Calculated properties

compound, space group, system, method, remark, result, measured
orthorhombic Fe2PdPt3Ni2 intermetallic, Cmmm, -, DFT-r2SCAN, -, calculated E_gap 0.00 eV, -
tetragonal Br2CdF2K2, P4/mmm, -, r²SCAN+D3(BJ), -, theoretical density 3.433 g cm⁻³; average nearest-neighbor distance 2.574 Å; lattice parameter along the a axis 4.522 Å; length of lattice vector c 9.186 Å; Br-site bond distance averaged over the first neighbor shell 2.686 Å, -
tetragonal molybdenum germanide Mo5Ge3, I4/mcm, +0.8% (001) biaxial strain, DFT-PBE, -, (001) out-of-plane strain -0.619 %, -
Cs4PtPdC4, P-3m1, -, PET-OMat-S (machine-learned potential), -, elastic tensor component C44 4.53 GPa, -
orthorhombic lithium bismuth oxide Li3BiO4, Pmn2_1, -, PET-OMAD-S (machine-learned potential), -, compression modulus 58 GPa, -
ReSTe, R3m, at 1.5 GPa, PBE+D3(BJ), -, lattice parameter along the a axis 3.212 Å; length of lattice vector c 19.34 Å; theoretical density 9.968 g cm⁻³; average nearest-neighbor distance 2.492 Å; shortest bond length from S to its first coordination sphere 2.349 Å; longest S bond length in the first coordination shell 2.349 Å, -
trigonal beryllium mercury zinc sulfide BeHgZn6S8, P3m1, -, PET-MAD-S 1.6 (machine-learned potential), -, Hill-averaged shear modulus GH 31.63 GPa; E_Hill 83.00 GPa; elastic tensor component C11 113.7 GPa; elastic tensor component C12 53.98 GPa; elastic tensor component C13 45.37 GPa; elastic tensor component C33 147.6 GPa, -
monoclinic tantalum hafnium nitride TaHf2N3, Cm, -, DFT-PBEsol, -, atomic volume 11.3 Å³/atom, -
monoclinic O9P2Te2, Cc, +1% axial strain in the [100] direction, DFT-PBE, -, calculated direct band gap 3.645 eV, unstrained O9P2Te2 (Cc): band gap = 4.3 eV
trigonal Al2GaP2Sb, P3m1, at the lattice parameters of GaAl2P2As, MS2, -, calculated E_gap 0.44 eV, -
trigonal calcium cadmium zinc oxide CaCd2ZnO4, P3m1, -, DFT-PBE, -, calculated E_gap 0.50 eV, -
SnGeSi2O8, P3m1, -, PET-OMat-S (machine-learned potential), without LO-TO splitting, maximum zone-center phonon frequency (no LO-TO splitting) 1179 cm-1, -
orthorhombic ordered Ga0.5Al0.5N, Pmc2_1, -, PET-OMAD-S (machine-learned potential), -, energy difference ΔE with respect to the Pm ordered configuration 2.102 meV per atom, -
Gd2IrGa3, P63/mmc, -, PBE+U, -, magnetization M 2.43 μB per atom, -
HgMnSSe, P3m1, -, WC, not the ground state, highest spin magnetic moment among all atomic sites 4.484 μ_B, -
trigonal Ga5GeSn2, P3m1, -, PET-MAD-S 1.6 (machine-learned potential), without LO-TO splitting, maximum zone-center phonon frequency (no LO-TO splitting) 271 cm-1, -